First-principles data

| Crystal | Space group | Case | Method | Remark | ε(0) | measured |
|---|---|---|---|---|---|---|
| BaSnS3 | C2/m | - | DFT (PBEsol) | doubtful | 21.6 | - |
| tetragonal Al3PAs2 | I-4m2, #119 | - | DFT (PBEsol) | - | 11.2 | - |
| BaMgB2O5 | C2 | - | r2SCAN meta-GGA | - | 7.6 | - |
| wolframite-type magnesium molybdate | P2/c, #13 | (001) in-plane biaxial strain of -3.6% | r2SCAN meta-GGA | - | 15.6 | unstrained MgMoO4 (C2/m): static permittivity = 7 (polycrystal, microwave measurement) |
| RbYSTe | R3m | - | r2SCAN meta-GGA | - | 11.7 | - |
| cubic FrCsAgGaCl6 | F-43m, #216 | - | DFT (PBEsol) | doubtful | 10.4 | - |
| rhombohedral RbK2Ag3Sb2 | R-3m, #166 | - | DFT (PBEsol) | doubtful | 13.4 | - |
| monoclinic KRb3AuICl2 | Pm, #6 | - | DFT (PBEsol) | - | 6.0 | - |